SrCdAsI in R-3m, -1% biaxial strain in the (0001) plane by HSE06+D3(BJ) -> computed bandgap energy 1.70 eV
Si3GeC6 in Cm, -1.5% biaxial strain in the (100) plane by RS-DDH -> computed bandgap energy 1.32 eV
ZrTi3O2S2 in P3m1 by hybrid DFT (HSE06) -> computed bandgap energy 0.00 eV
BaSrCu3O5 in Amm2 by SOGGA -> computed bandgap energy 0.00 eV
SrPdGe3 in I4mm by hybrid DFT (HSE06) -> computed bandgap energy 0.00 eV [measured: band gap = 0 eV (BaNiSn3 type, a metal, no gap)]
LaScCu2 in P4/mmm, on the lattice of LaScZn2 by hybrid DFT (HSE06) -> computed bandgap energy 0.00 eV
Rb2Se in Fdd2 by RS-DDH -> computed bandgap energy 3.62 eV
Li12Bi3Sb in Pm-3m by DFT (r2SCAN) -> computed bandgap energy 0.83 eV
AgCu2AsTe4 in I-42m by DFT (PBEsol) -> computed bandgap energy 0.00 eV
MgCd3S4 in P3m1 by hybrid DFT (HSE06) -> computed bandgap energy 2.52 eV
SrPbCdO2ICl in Cm by RS-DDH -> computed bandgap energy 4.33 eV
yttrium digermanate in C2/m by GW (G0W0 from HSE06) -> computed bandgap energy 6.92 eV
Zn2InN in R-3m by HSE03 -> computed bandgap energy 0.00 eV
RbKS5 in Cm by hybrid DFT (HSE06) -> computed bandgap energy 2.64 eV
Cu2ZnSnS4 in P-42m, -3.6% biaxial strain in the (001) plane, other dimensions held by HSEsol -> computed bandgap energy 1.26 eV
CsCl-type NiMn, +4.5% uniaxial strain along [001] by DFT (PBEsol) -> computed bandgap energy 0.00 eV [measured: unstrained NiMn (L1_0, P4/mmm): band gap = 0 eV (a metal, no gap)]
ordered GaP0.6Sb0.4 in R3m, +3% biaxial strain in the (11-20) plane, other dimensions held by PBEsol+D3(BJ) -> computed bandgap energy 0.00 eV
SrInGeH in P3m1 by hybrid DFT (HSE06) -> computed bandgap energy 0.93 eV
TiVGe in Pmm2 by HISS -> computed bandgap energy 0.00 eV
tetragonal perovskite monostrontium ruthenate in I4/mcm, -0.5% biaxial strain in the (110) plane by TASK -> computed bandgap energy 0.00 eV [measured: unstrained SrRuO3 (Pnma): band gap = 0 eV (a metal, no gap)]
CdHgZn2S4 in P-42m by DD-RSH-CAM -> computed bandgap energy 2.43 eV
HfTaAg in P4/nmm by hybrid DFT (HSE06) -> computed bandgap energy 0.00 eV
Pb2Zn3Se3Te2 in R3m, on the lattice of Cd2Zn3Se3Te2 by DD-PBE0+SOC -> computed bandgap energy 0.81 eV
CsAgMgTe2 in I-4m2, -1.5% uniaxial strain along [100] by DFT (PBEsol) -> computed bandgap energy 1.58 eV
linzhiite (iron disilicide) by WC -> computed bandgap energy 0.00 eV [measured: FeSi2 (β, Cmce): band gap = 0.85 eV (direct)]
YAuP in P-6m2 by hybrid DFT (HSE06) -> computed bandgap energy 0.00 eV
Cs4BeSb2 in R-3m, on the lattice of Cs4BeAs2 by SG4 -> computed bandgap energy 1.57 eV
powellite (calcium molybdenum oxide) by HSE06@PBE -> computed bandgap energy 5.22 eV [measured: band gap = 3.79 eV (tetragonal scheelite, powder, UV-vis diffuse reflectance)]
Cd4Zn2SeS3Te2 in C2 by GW (G0W0 from r²SCAN) -> computed bandgap energy 1.58 eV
Fr3ScF6 in I4/m by hybrid DFT (HSE06) -> computed bandgap energy 7.66 eV
BaLaAu2Zn2 in P-3m1 by hybrid DFT (HSE06) -> computed bandgap energy 0.00 eV
As2OS2 in Cmc21 by DSH -> computed bandgap energy 1.89 eV